DFT results

Formula & Space group & Case & Theory & Remark & Result & measured \\
\hline
N$_{3}$TaW$_{2}$ & C2/m, monoclinic & pressure: 7.5 GPa & DFT (PBEsol) & - & density of states within about 0.4 eV of the Fermi level 0.515 states/eV per atom & - \\
alpha-cristobalite O$_{2}$Si & P4$_{1}$2$_{1}$2, tetragonal & - & MACE-MPA-0 (machine-learned potential) & - & volume 15.5 Å³/atom & volume = 14.35 Å³/atom (diffraction) \\
GeO$_{8}$SiZr$_{2}$ & I$\bar{4}$, tetragonal & under uniaxial strain of +1.2% in the [110] direction & HSE06@PBE & - & calculated band gap 5.95 eV & - \\
In2GaAlO6 & P-6m2 & - & DFT (r2SCAN) & - & energy of formation -2.26 eV/atom & - \\
AgAuMg$_{2}$ & Fm$\bar{3}$m, cubic & +3% biaxial (111) strain at constant perpendicular cell length & EAM (force field) & - & energy relative to the unstrained cell 20.39 meV/atom; mean in-plane stress, positive in tension 5.146 GPa & - \\
CrLi$_{2}$Na$_{2}$O$_{4}$ & Cmcm, orthorhombic & - & DFT (r2SCAN) & - & largest spin moment on one atom 1.880 μB & - \\
C$_{2}$Co$_{3}$Mg$_{2}$Pt$_{3}$ & P$\bar{4}$m2, tetragonal & - & DFT (PBEsol) & - & density 11.12 g/cm³; mean distance to the nearest neighbour 2.116 Å; lattice constant a 3.972 Å; lattice constant c 7.900 Å; mean distance from the Pt site to its 2 nearest neighbours 2.017 Å & - \\
Mo$_{3}$O$_{12}$W & Pm, monoclinic & -1.2% equibiaxial strain in (001) & rVV10 & doubtful & lattice constant c 14.43 Å; strain normal to the (001) plane 1.949 % & - \\